Task: estimate the GGA-PBEsol result for Mn2Nb Laves phase (remark: the magnetic order is undecided).
Answer: maximum atomic magnetic moment μ_max 0.32 μB, saturation magnetic polarisation J_s 0.00 T, magnitude of the spin polarisation of the Fermi-level density of states 0.00 % and energy gain of the FM state over the most stable alternative spin configuration 0.0 meV per magnetic atom

Task: estimate the r2SCAN meta-GGA result for cubic perovskite strontium cobaltite.
Answer: maximum atomic magnetic moment μ_max 2.28 μB, saturation magnetic polarisation J_s 0.64 T, magnitude of the spin polarisation of the Fermi-level density of states 62 % and energy gain of the FM state over the most stable alternative spin configuration 34.8 meV per magnetic atom
When SrCoO3 (Pm-3m) is measured, the ordered moment is 2.1 μB (cubic perovskite, polycrystal, for Co, electrochemical synthesis) and the net moment is 0.5 μB/atom (on a bulk sample).